We ran PET-OMAD-S+D3(BJ) (machine-learned potential) on tetragonal NaCa2BiO in P4/mmm (remark: without LO-TO splitting) and found that its maximum zone-center phonon frequency (no LO-TO splitting) is 363 cm^-1.
We ran r2SCAN+rVV10 on Sn3O4 in P21/c (remark: without LO-TO splitting) and found that its maximum zone-center phonon frequency (no LO-TO splitting) is 722 cm^-1. In experiments on Sn3O4 (monoclinic, P21/c), the highest zone-centre phonon is 700 cm⁻¹ (film, 295 K, Raman).
When monoclinic CuCdAlTe3 in Cm is calculated with r2SCAN (remark: without LO-TO splitting), the maximum zone-center phonon frequency (no LO-TO splitting) is 323 cm^-1.
We ran r2SCAN on trigonal Sn6STe5 in P-3m1 (at 4 GPa) (remark: without LO-TO splitting) and found that its maximum zone-center phonon frequency (no LO-TO splitting) is 198 cm^-1.
When monoclinic ZnCd2C3N6 in C2/m (+2% (010) biaxial strain) is calculated with r2SCAN+D3(BJ)-ATM (remark: without LO-TO splitting), the maximum zone-center phonon frequency (no LO-TO splitting) is 2034 cm^-1.
We ran MACE-MPA-0 (machine-learned potential) on monoclinic W10AgAu in C2/m (same cell size and shape as Ta10AgAu) (remark: without LO-TO splitting) and found that its maximum zone-center phonon frequency (no LO-TO splitting) is 112 cm^-1.
We ran PBEsol on trigonal SrMgO2 in P3121 (remark: without LO-TO splitting) and found that its maximum zone-center phonon frequency (no LO-TO splitting) is 640 cm^-1.
We ran PBEsol on ZnTl2SnAs4 in I-42m (remark: without LO-TO splitting) and found that its maximum zone-center phonon frequency (no LO-TO splitting) is 218 cm^-1.
When Ti3Mo2Pt in P4/mmm (at 2 GPa) is calculated with EAM (force field) (remark: without LO-TO splitting), the maximum zone-center phonon frequency (no LO-TO splitting) is 253 cm^-1.
When tetragonal LaAgSi in I41md (same cell size and shape as LaZnSi) is calculated with r2SCAN (remark: without LO-TO splitting), the maximum zone-center phonon frequency (no LO-TO splitting) is 329 cm^-1.
When monoclinic Mo2S2SeTe in Cm (-1% (100) biaxial strain) is calculated with r2SCAN+D3(BJ) (remark: without LO-TO splitting), the maximum zone-center phonon frequency (no LO-TO splitting) is 436 cm^-1.
We ran HSE06 on Ba2BiSb2 in Immm (remark: without LO-TO splitting) and found that its maximum zone-center phonon frequency (no LO-TO splitting) is 126 cm^-1.